First-principles data

At the HSE06 level, Bi_Sr^{×} in Sr2Bi2O5 (strontium bismuth oxide) in P21/c, monoclinic (36-site supercell) shows a calculated largest energy gap near the Fermi level of 2.804 eV and a calculated highest occupied to lowest unoccupied eigenvalue gap of 0.000 eV.

At the HSE06 level, Cu_Ge in phenacite-type Ge3N4 (on 1 of 18 sublattice sites) shows a calculated largest energy gap near the Fermi level of 1.680 eV, a total magnetization of the cell of 3 μ_B, a highest spin magnetic moment among all atomic sites of 0.864 μ_B and a calculated highest occupied to lowest unoccupied eigenvalue gap of 0.932 eV.

At the mBEEF level, O substituting for N (site 3 of 4) in CaMg2Al2N4 in Cm (5% O) shows a calculated largest energy gap near the Fermi level of 2.587 eV and a calculated highest occupied to lowest unoccupied eigenvalue gap of 0.000 eV.

According to HSE06, Sb substituting for S in MnS in Cmc21 (1 in 16) (remark: doubtful: the moment doesn't fit the electron count, so bands are partly filled on this k-mesh) has a calculated largest energy gap near the Fermi level of 0.973 eV, a calculated highest occupied to lowest unoccupied eigenvalue gap of 0.000 eV, a total magnetization of the cell of 0.500 μ_B and a highest spin magnetic moment among all atomic sites of 4.303 μ_B.

At the BLYP level, Li_i^{×} in Na2PdO3 (sodium palladium oxide) in C2/m, monoclinic (36-site supercell) (remark: doubtful) shows a calculated largest energy gap near the Fermi level of 0.682 eV.

At the DD-RSH-CAM level, CaWO4 (calcium tungsten oxide) in C2/c, monoclinic shows a calculated largest energy gap near the Fermi level of 7.500 eV and a calculated highest occupied to lowest unoccupied eigenvalue gap of 7.500 eV.

At the HSEsol level, Mn_Si in chalcopyrite-type ZnSiP2 (on 1 of 10 sublattice sites) shows a calculated largest energy gap near the Fermi level of 0.954 eV, a calculated highest occupied to lowest unoccupied eigenvalue gap of 0.225 eV, a total magnetization of the cell of 3 μ_B and a highest spin magnetic moment among all atomic sites of 3.742 μ_B. When undoped ZnSiP2 (chalcopyrite, I-42d) is measured, the band gap is 2.07 eV.

At the RS-DDH level, Lu_Y (site 2 of 2) in Y2ZnO4 (yttrium zinc oxide) in C2/m, monoclinic (on 1 of 8 sublattice sites) shows a calculated largest energy gap near the Fermi level of 5.481 eV and a calculated highest occupied to lowest unoccupied eigenvalue gap of 5.481 eV.

According to HISS, As_Sb (next to 3 Ga and 1 In) in InGa3PSb3 in Amm2, orthorhombic (on 1 of 12 sublattice sites) has a calculated largest energy gap near the Fermi level of 0.991 eV and a calculated highest occupied to lowest unoccupied eigenvalue gap of 0.991 eV.

At the MS-B86bl level, Zr_Zn in spinel ZnGa2O4 in Fd-3m, cubic (on 1 of 8 sublattice sites) shows a calculated largest energy gap near the Fermi level of 2.614 eV and a calculated highest occupied to lowest unoccupied eigenvalue gap of 0.000 eV.

According to mBEEF, Se_P in AgPS4 in P-1, triclinic (on 1 of 6 sublattice sites) has a calculated largest energy gap near the Fermi level of 0.547 eV and a calculated highest occupied to lowest unoccupied eigenvalue gap of 0.000 eV.

At the DD-r²SCANH+SOC level, LaAuS2 in Pbcm shows a calculated largest energy gap near the Fermi level of 2.194 eV and a calculated highest occupied to lowest unoccupied eigenvalue gap of 2.194 eV.

According to CAM-B3LYP, Sb_P^{×} (site 3 of 3) in In6P3As2Sb in P1, triclinic (36-site supercell) has a calculated largest energy gap near the Fermi level of 3.188 eV and a calculated highest occupied to lowest unoccupied eigenvalue gap of 3.188 eV.

According to PBE0, Ge_Sn^{×} (site 3 of 3) in ordered Sn0.5Ge0.5Te in C2, monoclinic (36-site supercell) has a calculated largest energy gap near the Fermi level of 1.305 eV and a calculated highest occupied to lowest unoccupied eigenvalue gap of 1.305 eV.

According to GW (G0W0@PBEsol), a neutral Pb-on-Sn antisite in Sr2PbSnO6 in P21/c (40-atom cell) has a calculated largest energy gap near the Fermi level of 1.948 eV and a calculated highest occupied to lowest unoccupied eigenvalue gap of 1.948 eV.

According to HSE06, Li2Mg2BiAs in P-4m2 has a calculated largest energy gap near the Fermi level of 1.125 eV and a calculated highest occupied to lowest unoccupied eigenvalue gap of 1.125 eV.

According to HSE06, Ba2PdSe (barium palladium selenide) in R-3m, rhombohedral has a calculated largest energy gap near the Fermi level of 1.107 eV and a calculated highest occupied to lowest unoccupied eigenvalue gap of 1.107 eV.

According to M08-SO, V_Zr^{×} (site 2 of 2) in ZrSe2 (zirconium selenide) in P63/mmc, hexagonal (36-site supercell) has a calculated largest energy gap near the Fermi level of 2.116 eV and a calculated highest occupied to lowest unoccupied eigenvalue gap of 2.116 eV. As measured, undoped ZrSe2 (P-3m1) has an optical gap of 1.2 eV (nominal composition, actually Se-deficient, optical measurements).

At the mBJ level, Sb substituting for Hg (site 1 of 3) in Hg3S2Se in Cc (1 in 18) shows a calculated largest energy gap near the Fermi level of 0.727 eV and a calculated highest occupied to lowest unoccupied eigenvalue gap of 0.000 eV.

At the HSE06 level, V_S^{×} (site 1 of 8) in a sheet of HfZr2TiS8 (hafnium zirconium titanium sulfide) (36-site supercell) shows a calculated largest energy gap near the Fermi level of 1.870 eV and a calculated highest occupied to lowest unoccupied eigenvalue gap of 0.000 eV.

At the rev-vdW-DF2 level, C2BiO3 in C2/m, monoclinic shows a calculated largest energy gap near the Fermi level of 2.122 eV and a calculated highest occupied to lowest unoccupied eigenvalue gap of 2.122 eV.

According to HSE06, As_P (site 2 of 2) in RbNaMg2P2 (rubidium sodium magnesium phosphide) in P4mm, tetragonal (with 12.5% arsenic) has a calculated largest energy gap near the Fermi level of 1.836 eV and a calculated highest occupied to lowest unoccupied eigenvalue gap of 1.836 eV.

At the HISS level, In4PAsSb2 in P-4m2 shows a calculated largest energy gap near the Fermi level of 0.605 eV and a calculated highest occupied to lowest unoccupied eigenvalue gap of 0.605 eV.

According to r²SCAN-L, a neutral Se-on-Te antisite in Al2TeSe4 in I4/m (28-atom cell) has a calculated largest energy gap near the Fermi level of 1.442 eV and a calculated highest occupied to lowest unoccupied eigenvalue gap of 1.442 eV.

According to HSEsol, P_O (site 1 of 2) in orthorhombic SrHfO3 in Pnma, orthorhombic (on 1 of 24 sublattice sites) has a calculated largest energy gap near the Fermi level of 2.263 eV, a calculated highest occupied to lowest unoccupied eigenvalue gap of 1.482 eV, a total magnetization of the cell of 1 μ_B and a highest spin magnetic moment among all atomic sites of 0.484 μ_B. In experiments on SrHfO3 (Pnma), the band gap is 6.1 eV (film, spectroscopic ellipsometry).

At the r²SCAN+rVV10 level, Lu substituting for Ca in CaSnO3 in R-3 (1 in 8) shows a calculated largest energy gap near the Fermi level of 3.511 eV and a calculated highest occupied to lowest unoccupied eigenvalue gap of 0.000 eV. Measurements on undoped CaSnO3 (R-3) find a band gap of 4.4 eV (powder, optical absorption).

At the DD-PBE0 level, Ga5Al3N7P in Cm, monoclinic shows a calculated largest energy gap near the Fermi level of 1.204 eV and a calculated highest occupied to lowest unoccupied eigenvalue gap of 1.204 eV.

According to HSE06, V_N^{×} (site 1 of 3) in ordered In0.6Ga0.4N in Imm2, orthorhombic (30-site supercell) has a calculated largest energy gap near the Fermi level of 2.006 eV and a calculated highest occupied to lowest unoccupied eigenvalue gap of 0.000 eV.

At the HSE06 level, Y_Ba in BaZrAs2O8 in C2/m, monoclinic (on 1 of 4 sublattice sites) shows a calculated largest energy gap near the Fermi level of 5.218 eV and a calculated highest occupied to lowest unoccupied eigenvalue gap of 0.000 eV.

At the HSE06 level, ZnSnSi2O7 in C2/c, monoclinic shows a calculated largest energy gap near the Fermi level of 4.879 eV and a calculated highest occupied to lowest unoccupied eigenvalue gap of 4.879 eV.

At the r²SCAN+D4 level, C substituting for N (site 2 of 8) in InAl3N4 in Pm (1 in 16) shows a calculated largest energy gap near the Fermi level of 1.809 eV and a calculated highest occupied to lowest unoccupied eigenvalue gap of 0.457 eV.

At the r2SCAN level, Sb_Sn in Zn2SnSe4 (zinc tin selenide) in I-42m, tetragonal (on 1 of 5 sublattice sites) shows a calculated largest energy gap near the Fermi level of 0.602 eV and a calculated highest occupied to lowest unoccupied eigenvalue gap of 0.276 eV.